{"compound": "BP (boron monophosphide)", "space_group": "#194", "system": "uniaxial strain ∥ [1-100]: +0.5%", "method": "rev-vdW-DF2", "lattice constant a [angstrom]": 3.221, "unit-cell parameter c [angstrom]": 7.102, "crystallographic density Dx [g/cc]": 2.182, "avg. NN distance rNN [angstrom]": 1.855, "shortest center-to-vertex distance in the P coordination polyhedron [angstrom]": 1.855, "longest P–X distance (X = first-shell neighbor) [angstrom]": 1.860, "expt.": "unstrained BP (cubic, F-43m): density 2.9 g/cm³ (298 K)"}
{"compound": "CoZrHfP", "space_group": "#11", "system": "uniaxial strain ∥ [100]: -0.75%", "method": "PBE", "lattice constant a [angstrom]": 5.190, "b-axis lattice constant [angstrom]": 3.629, "unit-cell parameter c [angstrom]": 7.388, "crystallographic density Dx [g/cc]": 9.117, "avg. NN distance rNN [angstrom]": 2.482, "shortest center-to-vertex distance in the Zr coordination polyhedron [angstrom]": 2.650}
{"compound": "TaN", "space_group": "P63/mmc", "method": "PBE", "volume [Å^3/atom]": 10.8, "expt.": "volume 9.89 Å³/atom (diffraction)"}
{"compound": "HfZrCl8", "space_group": "P2", "method": "PBE+D3(BJ)", "remark": "doubtful", "electron band mass [m₀]": 5.99}
{"compound": "TaHfCN", "space_group": "#156", "system": "in the HfWCN lattice", "method": "PBE", "N(E) within ~0.2 eV of EF [states/eV per atom]": 0.653, "mean carrier speed at the Fermi energy [10⁵ m/s]": 3.276}
{"compound": "AlTaO4 (aluminum orthotantalate)", "space_group": "#60", "system": "(001) plane strained biaxially by -1%", "method": "LDA", "calculated direct gap Eg,dir [eV]": 3.225}
{"compound": "cubic perovskite potassium trifluoromanganate", "method": "PBEsol", "Hill shear modulus [GPa]": 28.50, "E_Hill [GPa]": 75.28, "maximum local spin moment [μ_B]": 4.070, "Voigt-Reuss-Hill Poisson ratio ν_VRH": 0.321, "polycrystalline P-wave velocity [km s⁻¹]": 5.570, "vt (polycrystal) [km s⁻¹]": 2.860, "expt.": "shear modulus 30.96 GPa (cubic perovskite, 298 K, Hill average of single-crystal elastic constants, ultrasonic pulse), ordered moment 5.1 μB (perovskite, for Mn, neutron diffraction), Poisson's ratio 0.294 (perovskite, single crystal, 298 K, Hill average of single-crystal constants, ultrasonic pulse), longitudinal speed of sound 5.581 km/s (cubic perovskite, 298 K, Hill average of single-crystal elastic constants, ultrasonic pulse), transverse speed of sound 3.014 km/s (perovskite, single crystal, 298 K, Hill average of single-crystal constants, ultrasonic pulse)"}
{"compound": "TiHf3N4", "space_group": "#65", "method": "PBEsol", "Debye temperature from elastic constants [K]": 560.3}
{"compound": "Cu4In3Sn", "space_group": "Pmm2", "system": "+2% uniaxial strain along [100]", "method": "PET-OMat-S (machine-learned potential)", "volume [Å^3/atom]": 18.4}
{"compound": "AlGa2PAs2", "space_group": "#156", "method": "PBE", "bulk modulus B [GPa]": 68}
{"compound": "ZnHg2CdS4", "space_group": "#8", "system": "under +4.5% shear between [010] and [100]", "method": "PBEsol", "strain energy per atom [meV per atom]": 2.156, "σ_shear [GPa]": 0.633}
{"compound": "MgCdNF", "space_group": "P3m1", "method": "PBEsol", "softest optical mode frequency at q = 0 (negative if unstable) [cm^-1]": 66.84}
{"compound": "W2NbCN2", "space_group": "#8", "system": "(001) plane strained biaxially by +0.75%", "method": "PBEsol", "N(E) within ~0.2 eV of EF [states/eV per atom]": 0.304, "strain energy per atom [meV per atom]": 2.632, "⟨σ∥⟩ (tension positive) [GPa]": 5.501}
{"compound": "InGaO3", "space_group": "P63/mmc", "method": "LDA", "calculated band gap Eg [eV]": 1.53, "expt.": "InGaO3 (β-Ga2O3 type, C2/m): band gap 3.3 eV (approximate)"}
{"compound": "Y3LaO6", "space_group": "#6", "method": "PBE", "bulk modulus B [GPa]": 126}
{"compound": "SnSiO4", "space_group": "#9", "method": "PBE", "remark": "doubtful", "mh* (harmonic average over directions) [m₀]": 8.117}